YCu2 (Imma): theory against experiment

Band gap: calculated: PBE 0.00 eV; r2SCAN 0.00 eV; MS2 0.00 eV; PBEsol 0.00 eV; LDA 0.00 eV; r2SCAN+rVV10 0.00 eV | expt.: 0 eV (a metal, no gap)
Debye temperature: calculated: r2SCAN 216 K | expt.: 236 K (polycrystal, calorimetric, heat capacity fit)
Volume: calculated: PBE 18.06 Å³/atom; BLYP 19.4 Å³/atom; r2SCAN+rVV10 17.38 Å³/atom; LDA 16.49 Å³/atom; BEEF-vdW 18.46 Å³/atom; PBE+D3 17.15 Å³/atom; PBE0 18.2 Å³/atom; r2SCAN 17.65 Å³/atom; HSEsol 17.47 Å³/atom; HSE06 18.19 Å³/atom; PBEsol 17.14 Å³/atom; r2SCANh 17.75 Å³/atom; rVV10 18.29 Å³/atom; LAK 18.67 Å³/atom | expt.: 18.07 Å³/atom (diffraction)